DFT results

crystal  symmetry  case  functional  remark  result  experiment
(110) cubic RbKNaSb surface  F-43m  14.4 Å thick film  MS2  -  electron affinity 1.63 eV  -
In3Al5P6As2  Pm  Hf substituting for In (site 2 of 3), 1 in 6  r2SCAN+rVV10  -  theoretical widest gap near the Fermi level 1.444 eV; theoretical gap between filled and empty levels 0.000 eV  -
tetragonal ThIrSi3  I4mm  -  r2SCAN  -  lattice constant a 4.268 Å; lattice constant c 9.719 Å  -
ordered GaTe0.5S0.5  -  atomically thin sheet  r2SCAN+D4  -  theoretical widest gap near the Fermi level 1.749 eV; theoretical gap between filled and empty levels 1.749 eV  -
tetragonal Pb3SnSe2Te2  P4mm  In-on-Sn substitution (In_Sn), 1 of 4 replaced  optB88-vdW  doubtful: it includes the strain energy of another functional's geometry  substitution energy 0.19 eV  -
YPd5Ga  P4/mmm  Sn substituting for Ga, 1 in 4  r2SCAN  -  lattice constant a 4.098 Å; lattice constant c 7.145 Å; mean distance from the doped site to its 8 nearest neighbours 2.609 Å; change in volume per atom 1.762 %  -
orthorhombic silver gallium oxide  Pna21  -  SCAN+rVV10  doubtful: it includes the strain energy of another functional's geometry  formation energy -1.35 eV/atom  -
(11-20) rhombohedral KClF2 surface  R-3m  13.0 Å thick film  PBEsol  -  surface energy 0.16 J/m2  -
(10-10) hexagonal Zr3Ir2RhAl3 surface  P-62m  18.3 Å thick film  MACE-MPA-0 (machine-learned potential)  -  surface energy 1.93 J/m2  -
(101) tetragonal IrRh4Al5 surface  P4/mmm  11.7 Å thick film  r2SCAN  -  surface energy 2.77 J/m2  -
(111) L12 MnPd3 surface  Pm-3m  11.1 Å thick film  LDA  doubtful  density of states within about 0.2 eV of the Fermi level 1.047 states/eV per atom  -
Li3AcBi2  P-3m1  (11-20) surface, 9.5 Å film  r2SCAN+SOC  doubtful: it includes the strain energy of another functional's geometry  surface energy 0.64 J/m2  -
6R-TaS2  R3m  Pb substituting for Ta (site 2 of 2), 1 in 8  r2SCAN+rVV10  doubtful  lattice constant c 36.02 Å  -
(11-20) rhombohedral Mg2Pb3S3Se2 surface  R3m  6.0 Å thick film  HISS+SOC  doubtful: it includes the strain energy of another functional's geometry  surface energy 0.51 J/m2  -
Sr2CaAg6  -  (10-10) film, about 7 Å thick ({11-20} on the underlying hexagonal axes), with Cd for the outermost Ag  PBEsol  doubtful  density of states within about 0.2 eV of the Fermi level 0.667 states/eV per atom  -
monoclinic Mg4Pd9AuP4  Cm  two dopants in close proximity  HSE06  -  density of states within about 0.4 eV of the Fermi level 0.190 states/eV per atom  -
rhombohedral ordered In0.25Ga0.75Se0.75S0.25  R3m  neutral Ga antisite on the Se site (Ga_Se) (site 1 of 3), supercell of 32 atoms  r2SCAN+rVV10  doubtful: the moment doesn't fit the electron count, so bands are partly filled on this k-mesh  net spin moment of the cell 0.778 μB; largest spin moment on one atom 0.141 μB  -
rhombohedral ordered Cd0.4Zn0.6S0.2Se0.8  R3m  Mg-on-Cd substitution (Mg_Cd) (next to 3 S and 1 Se), 1 of 8 replaced  r2SCAN  -  lattice constant a 4.085 Å; lattice constant c 50.40 Å; mean distance from the doped site to its 4 nearest neighbours 2.483 Å; change in volume per atom -0.533 %  -
(100) tetragonal ordered SnAs0.8P0.2 surface  I4/mmm  8.0 Å thick film  LDA  doubtful: it includes the strain energy of another functional's geometry  surface energy 0.70 J/m2  -
tetragonal NiPtS2  I4122  -  PET-OMat-S (machine-learned potential)  -  transverse speed of sound in a polycrystal 2.027 km/s; elastic Debye temperature 262.4 K  -
tetragonal neodymium ditelluride  P4/nmm  -  PBEsol  -  volume 29.3 Å³/atom  volume = 29.30 Å³/atom (diffraction)
La3Pt2NiIn3  P-62m  (10-10) surface, 19.7 Å film  OFR2  -  work function 2.79 eV  -
tetragonal Ru2Rh3CoAl6  I4/mmm  neutral Ru antisite on the Rh site (Ru_Rh) (site 2 of 2), supercell of 24 atoms  HSEsol  -  density of states within about 0.4 eV of the Fermi level 0.212 states/eV per atom  -
(001) cubic calcium hexafluorotitanate surface  Fm-3m  8.2 Å thick film  GW (G0W0@PBEsol)  -  theoretical smallest direct gap 10.37 eV  -
Sc8P4SeS3  Fmm2  -  r2SCAN  -  density of states within about 0.4 eV of the Fermi level 0.363 states/eV per atom; energy of mixing from Sc2PSe and Sc2PS in the Pmmn structure 3.344 meV/atom  -
monoclinic Co5Pd2  C2/m  -  r2SCAN-L  -  density of states within about 0.2 eV of the Fermi level 1.024 states/eV per atom; spin polarisation near the Fermi level -73.16 %; largest spin moment on one atom 1.889 μB  -
trigonal SrIrRhO6  P312  -  PBEsol+SOC  doubtful: it includes the strain energy of another functional's geometry  energy of mixing from SrIr2O6 and SrRh2O6 in the P-31m structure -17.01 meV/atom  -
tetragonal Ti2WAl  P4/mmm  -  PBEsol  -  formation energy -0.29 eV/atom  -
(110) tetragonal Zr2MnCu surface  P4/mmm  6.8 Å thick film  r2SCAN  -  density of states within about 0.2 eV of the Fermi level 0.827 states/eV per atom  -
D019 WIr3  -  Pb-on-W substitution (Pb_W), 1 of 6 replaced  r2SCAN  -  density of states within about 0.4 eV of the Fermi level 0.472 states/eV per atom  -
rhombohedral ordered Cd0.5Hg0.5Se0.5Te0.5  R3m  neutral Hg-site vacancy (V_Hg), 28 atoms per supercell, pure elements as reference  PBEsol  -  formation energy 1.97 eV  -
(010) monoclinic MgSnZn2O4 surface  Cm  8.4 Å thick film  HSE06  -  electron affinity 2.64 eV  -